First-principles data

TiSiN2O [Cc], P = 4 GPa / r2SCAN meta-GGA / hole effective mass (harmonic mean over directions): 2.497 m0
dimanganese antimonide [P4/nmm] / GGA-PBEsol (remark: not the ground state) / N(E) within ~0.2 eV of EF: 0.908 states/eV per atom / largest on-site spin moment: 2.906 Bohr magnetons; vs lab value: ordered moment 2.13 μB (Cu2Sb type, for Mn, site M(I))
HfV3N4 [Cmmm], with the lattice vectors of HfTi3N4 / GGA-PBE (remark: doubtful) / avg. NN distance rNN: 2.149 angstrom / mean distance between the vanadium site and the 6 closest atoms: 2.155 angstrom
InGaAl2N4 [I-4], P = 10 GPa / GGA-PBEsol / relative volume change: -4.894 %
cobalt(II) tantalate [C2/m], (001) plane strained biaxially by -2.4% / GGA-PBEsol / distance from tantalum to the furthest atom in its first coordination sphere: 2.342 angstrom / out-of-plane strain ε⊥ for the (001) orientation: 2.435 %
Pd2Pt6GeSi7 [Pm] / PET-OMat-S (machine-learned potential) / softest optical mode frequency at q = 0 (negative if unstable): 10.62 1/cm
InGaPSb [P3m1], (0001) plane strained biaxially by +1.2% / GGA-PBEsol / out-of-plane strain ε⊥ for the (0001) orientation: -0.526 %
GeNbCSn [Pmm2], at 4.5 GPa / GGA-PBEsol / mass density: 6.655 g cm⁻³ / avg. NN distance rNN: 2.215 angstrom / mean distance between the niobium site and the 2 closest atoms: 2.045 angstrom
rhombohedral KNbO3 [R3m], +1% uniaxial strain along [11-20] / GGA-PBE (remark: without LO-TO splitting) / ω_max(Γ): 599 1/cm; vs lab value: unstrained KNbO3 (R3m): highest zone-centre phonon 600 cm⁻¹ (A1(TO) frequency)
YScInN3 [P3m1] / GGA-PBEsol (remark: doubtful) / hole effective mass (harmonic mean over directions): 0.415 m0
ZrSnO4 [P-3m1], (0001) plane strained biaxially by +0.75% / HSE06@PBE / calculated energy gap: 3.45 eV
dicesium oxide [R-3m], (0001) plane strained biaxially by -1% / PET-OMat-S (machine-learned potential) / volume: 38.6 Å³ per atom; vs lab value: unstrained Cs2O (R-3m): volume 33.10 Å³/atom (diffraction)
CrMoN2 [P4/mmm] / GGA-PBEsol / magnetic moment per atom: 0.48 Bohr magnetons per atom
hcp Hf [P63/mmc] / r2SCAN meta-GGA / N(E) within ~0.2 eV of EF: 0.657 states/eV per atom / Fermi velocity averaged over the Fermi surface: 4.649 10⁵ m/s
Cd4Mg2S3Se3 [P3m1] / rSCAN (remark: doubtful: it includes the strain energy of another functional's geometry) / heat of formation: -1.02 eV atom⁻¹
PbSi2N4 [I-42d] / GGA-PBEsol (remark: doubtful) / hole effective mass (harmonic mean over directions): 2.226 m0
ilmenite-type magnesium metagermanate [R-3] / DFT-LDA / isotropic shear modulus μ (Hill approximation): 106.8 GPa / Young's modulus (Voigt–Reuss–Hill average): 270.1 GPa / C11: 380.2 GPa / C12: 148.2 GPa / C13: 93.50 GPa
Cu3O2Se [P-6m2], P = 5 GPa / GGA-PBEsol / cell length a: 3.424 angstrom / c-axis length: 15.22 angstrom / mass density: 6.484 g cm⁻³ / avg. NN distance rNN: 1.920 angstrom / d_min(Se–first shell): 1.832 angstrom / distance from selenium to the furthest atom in its first coordination sphere: 1.832 angstrom
ferroelectric lithium metatantalate [R3c], initial space group R3c / revPBE / calculated energy gap: 3.63 eV; vs lab value: band gap 4.8 eV
W4Se7Te [Cm], under uniaxial strain of +1.6% in the [010] direction / PBE+D3(BJ) / volume: 20.7 Å³ per atom
Sn3SiO8 [R-3] / GGA-PBE (remark: without LO-TO splitting) / ω_max(Γ): 686 1/cm
SrCaHf2O6 [P4/mmm] / HSE06@PBE / calculated energy gap: 5.62 eV
WC-type NbN [P-6m2], +0.75% biaxial strain in the (11-20) plane / GGA-PBE / softest optical mode frequency at q = 0 (negative if unstable): 493.7 1/cm
Mg2ZnO3 [P-3m1] / AM05+U / electron effective mass m*: 0.31 m0
Ti2CoAl3 [Pmm2] / r2SCAN meta-GGA (remark: doubtful: it includes the strain energy of another functional's geometry) / heat of formation: -0.38 eV atom⁻¹
NbTi3Si4 [Pmmm] / GGA-PBE (remark: doubtful: it includes the strain energy of another functional's geometry) / heat of formation: -0.46 eV atom⁻¹
Zr4SSe7, sheet, -1.5% biaxial strain in its plane / PET-OMat-S (machine-learned potential) / energy relative to the unstrained structure: 4.416 meV/atom / average in-plane stress (tensile positive): -1.184 N/m
SrPbTi2O6 [P4mm] / HSE06 hybrid DFT / calculated smallest valence-to-conduction band gap at the same k-point: 3.544 eV
YPt3B [R-3m] / GGA-PBEsol / heat of formation: -0.75 eV atom⁻¹
ScInGa2Se6 [P-3m1] / HSE06 hybrid DFT / calculated energy gap: 0.00 eV
titanium nickelide [P4/nmm], (001) plane strained biaxially by +2% / optB86b-vdW / volume: 13.7 Å³ per atom; vs lab value: unstrained TiNi (P21/m): volume 13.69 Å³/atom (diffraction)
SmNdFe4Co13 [R3m] / GGA-PBE / volume: 13.1 Å³ per atom